First-principles data

| crystal | space group | system | theory | remark | result | lab value |
|---|---|---|---|---|---|---|
| TiMgLi₂O₄ | No. 119 | - | DFT-HSE06 | - | calculated widest gap near the Fermi level 3.476 eV; calculated gap between filled and empty levels 3.476 eV | - |
| Rb₂TeO₄ | No. 139 | F substituting for O (next to 2 Te), 1 of 20 replaced | MS-B86bl | - | calculated widest gap near the Fermi level 1.434 eV; calculated gap between filled and empty levels 0.000 eV | - |
| NbLiO₃ | No. 6 | P substituting for O (2-fold site), 1 of 18 replaced | r2SCANh | - | calculated widest gap near the Fermi level 1.415 eV; calculated gap between filled and empty levels 1.415 eV; net spin moment of the cell 1 μB; largest spin moment on one atom 0.346 μB | undoped NbLiO3 (phase not stated): band gap 4.19 eV (6 K, indirect, optical absorption) |
| LiNbO3-type TiZnO₃ | No. 161 | Ir substituting for Ti, 1 of 8 replaced | DFT-HSE06 | doubtful | calculated widest gap near the Fermi level 1.623 eV | undoped TiZnO3 (R-3): band gap 3.06 eV |
| Na₂KBO₃ | No. 59 | Ag substituting for Na, 1 of 8 replaced | HISS | - | calculated widest gap near the Fermi level 4.810 eV; calculated gap between filled and empty levels 4.810 eV | - |
| KRbI₂O₆ | No. 6 | neutral O vacancy (3-fold site), supercell of 30 atoms | DFT-HSE06 | - | calculated widest gap near the Fermi level 3.356 eV; calculated gap between filled and empty levels 3.356 eV | - |
| Sr₄LiB₃N₆ | No. 229 | Ba substituting for Sr, 1 of 16 replaced | r2SCAN+SOC | - | calculated widest gap near the Fermi level 2.589 eV; calculated gap between filled and empty levels 2.589 eV | - |
| CdZn3Te4 | P-4m2 | - | DFT-HSE06 | - | calculated widest gap near the Fermi level 1.953 eV; calculated gap between filled and empty levels 1.953 eV | - |
| SnSr₂O₄ | No. 138 | - | BLYP | - | calculated widest gap near the Fermi level 2.914 eV; calculated gap between filled and empty levels 2.914 eV | SnSr2O4 (Cmce): optical gap 4.6 eV (roughly, at an unstated temperature, by optical absorption) |
| RuLaBa₂O₆ | No. 2 | - | r2SCAN0 | not the ground state | calculated widest gap near the Fermi level 3.562 eV; calculated gap between filled and empty levels 3.562 eV; largest spin moment on one atom 2.280 μB | ordered moment 1.96 μB (powder, for Ru, neutron diffraction) |
| wolframite-type MoZnO₄ | - | - | DD-r2SCANH | - | calculated widest gap near the Fermi level 4.011 eV; calculated gap between filled and empty levels 4.011 eV | band gap 3.17 eV (powder, diffuse reflectance) |
| CdHg4Te5 | I-4 | - | PBE0-1/3 | doubtful: the run may have ended in a false, metastable or unconverged electronic or spin state | calculated widest gap near the Fermi level 0.737 eV; calculated gap between filled and empty levels 0.737 eV | CdHg4Te5 (alloy, F-43m): band gap 0.15 eV (295 K, standard empirical value) |